DFT results

1. B1 C1 La1 (I4mm, No. 107): DFT (PBEsol) electronic DOS in a window of about ±0.2 eV centered on the Fermi energy 0.565 states/eV per atom, ⟨v_F⟩ 3.122 10⁵ m/s
2. ordered Ga0.25Al0.75N (P-43m, No. 215), -3% biaxial (001) strain at constant perpendicular cell length: GW (G0W0@PBE) theoretical lowest direct band-gap energy E_dir 4.763 eV; vs experimental value: Ga0.25Al0.75N (alloy, wurtzite, P63mc): band gap 5.25 eV (film, 300 K, deep-UV photoluminescence)
3. Al1 Mg2 Sr1 (P4/mmm, No. 123), lattice parameters set to SrMg2Tl values: PET-MAD-S 1.6 (machine-learned potential) (remark: doubtful: it relaxed to a cell whose proportions differ from the given one's by over 8%; without LO-TO splitting) highest-frequency Γ mode without LO–TO splitting 221 cm^-1
4. Au1 Cu1 In2 (P-3m1, No. 164): PET-OMat-S (machine-learned potential) (remark: without LO-TO splitting) highest-frequency Γ mode without LO–TO splitting 198 cm^-1
5. novgorodovaite (CaCH2O3Cl), under biaxial strain of -2% in the (001) plane: LAK theoretical lowest direct band-gap energy E_dir 4.167 eV
6. M'-type YTaO4: DFT (PBEsol) E_form -3.34 eV/atom; vs experimental value: formation enthalpy -2067 kJ/mol, or -3.571 eV/atom (M' monoclinic, powder, 298 K, oxide melt solution calorimetry with literature oxide enthalpies)
7. beta-BiI: rev-vdW-DF2 volume per atom 40.5 Å3/atom; vs experimental value: volume 39.78 Å³/atom (diffraction)
8. Co6 Ge5 Si1 Zr1 (P-6m2, No. 187): DFT (PBE) electronic DOS in a window of about ±0.4 eV centered on the Fermi energy 0.703 states/eV per atom
9. zinc-blende GaP (F-43m, No. 216): PBE+D3(BJ) (remark: without LO-TO splitting) highest-frequency Γ mode without LO–TO splitting 362 cm^-1; vs experimental value: highest zone-centre phonon 364.2 cm⁻¹ (far-infrared ellipsometry)
10. CdIn4As4S (R3m), +1.5% biaxial strain in the (10-10) plane: DFT (r2SCAN) volume per atom 28.5 Å3/atom
11. Al3 Au3 Hf2 (Amm2, No. 38): SevenNet-0 (machine-learned potential) (remark: without LO-TO splitting) highest-frequency Γ mode without LO–TO splitting 281 cm^-1
12. Br4 P4 V5 (Cm, No. 8), under biaxial strain of +2% in the (001) plane: DFT (PBE) electronic DOS in a window of about ±0.4 eV centered on the Fermi energy 0.599 states/eV per atom, strain energy per atom 3.770 meV per atom, average in-plane stress (tensile positive) 1.621 GPa
13. Cr1 O4 Sc1 Sr1 (Pnma, No. 62): PBE+U a-axis lattice constant 6.446 Å, lattice constant b 6.235 Å, cell parameter along the c axis 11.67 Å
14. Hg6 S5 Te1 (P3m1, No. 156): Stillinger-Weber (force field) volume per atom 26.3 Å3/atom
15. ordered AgTa0.5Nb0.5O3 (R3, No. 146), under biaxial strain of -1% in the (0001) plane: DFT (PBE) strain energy per atom 1.925 meV per atom, average in-plane stress (tensile positive) -2.272 GPa
16. Co3 Fe2 Mn1 Ni6 (Pmm2, No. 25), lattice parameters set to MnFe2Pt3Ni6 values: DFT (PBEsol) electronic DOS in a window of about ±0.4 eV centered on the Fermi energy 0.992 states/eV per atom, spin polarization P close to the Fermi level -47.70 %, largest local spin magnetic moment μ_spin 3.289 μ_B
17. C11b Cr2Al: DFT (LDA) (remark: doubtful: it includes the strain energy of another functional's geometry) E_form -0.12 eV/atom; vs experimental value: formation enthalpy -32.7 kJ/mol (C11)
18. Al3 As1 Sb2 (P3m1, No. 156), shear strain of +1.5% between the [0001] and [1-100] directions: DFT (PBE) strain energy per atom 0.575 meV per atom, shear stress 0.433 GPa
19. Cr1 Na1 O2 (C2/m, No. 12), shear strain of +1.12% between the [010] and [001] directions: DFT (r2SCAN) largest local spin magnetic moment μ_spin 2.828 μ_B, strain energy per atom 0.277 meV per atom, shear stress 0.785 GPa
20. farringtonite-type Co3P2O8 (P21/c, No. 14): PBE+U theoretical lowest unoccupied minus highest occupied band energy on the Brillouin-zone sampling grid (can exceed the band gap, 0 if smaller than 0.1 eV) 2.96 eV
21. Pb1 Re1 Se4 (P3m1, No. 156), at 0.5 gigapascals: DFT (PBE) electronic DOS in a window of about ±0.2 eV centered on the Fermi energy 0.718 states/eV per atom, spin polarization P close to the Fermi level 21.00 %, largest local spin magnetic moment μ_spin 1.029 μ_B
22. Mg2PdAg (P4/mmm), +3.6% biaxial strain in the (110) plane, other dimensions held: DFT (PBE) lowest zone-center optical phonon frequency (negative if imaginary) 75.42 cm^-1
23. Na4 O9 P2 Ti1 (Cmme, No. 67), +2% uniaxial strain parallel to [001]: HSEsol theoretical lowest direct band-gap energy E_dir 4.549 eV
24. D022 TiAl3 (I4/mmm): DFT (PBEsol) electronic DOS in a window of about ±0.2 eV centered on the Fermi energy 0.433 states/eV per atom, ⟨v_F⟩ 4.697 10⁵ m/s, isotropically averaged Drude plasma energy 4.231 eV, in-plane Drude plasma frequency 4.358 eV, intraband plasma frequency ω_p (E ∥ c) 3.965 eV, direction-averaged ρλ 14.41 10⁻¹⁶ Ω m²
25. Cd2Hg2ZnSe5 (Imm2): SCAN (remark: doubtful: the gap is so narrow that the bands may be inverted) direction-averaged hole mass m_h (harmonic mean) 0.072 mₑ
26. Ag1 Mo2 Pt1 (Pmm2, No. 25), +2% uniaxial strain parallel to [001]: PET-OMAD-S (machine-learned potential) volume per atom 15.4 Å3/atom
27. K3CO3F (R-3c), -1% biaxial strain in the (10-10) plane: DFT (PBE) strain energy per atom 0.519 meV per atom, average in-plane stress (tensile positive) -0.439 GPa
28. Ca2AuAs (Fm-3m), +1.5% biaxial strain in the (110) plane: DFT (PBEsol) strain energy per atom 3.256 meV per atom, average in-plane stress (tensile positive) 1.539 GPa
29. ordered Mg0.5Cd0.5SnO3 (R3, No. 146), shear strain of +3.6% between the [11-20] and [0001] directions: PBE+D3(BJ) (remark: doubtful) direction-averaged hole mass m_h (harmonic mean) 2.253 mₑ
30. Co3 Nb1 (Pm-3m, No. 221), lattice parameters set to NbRu3 values: DFT (LDA) magnetic moment 0.44 Bohr magnetons per atom; vs experimental value: unstrained Co3 Nb1 (C15, Fd-3m): saturation moment per atom 0.128 μB
31. kyanite (Al2SiO5), uniaxially strained by +3% along [001], zero transverse strain: rigid-ion Morse (force field) strain energy per atom 8.590 meV per atom, uniaxial stress (tension positive) 9.630 GPa
32. MgZrF6 (Fm-3m): SevenNet-0+D3(BJ) (machine-learned potential) volume per atom 16.3 Å3/atom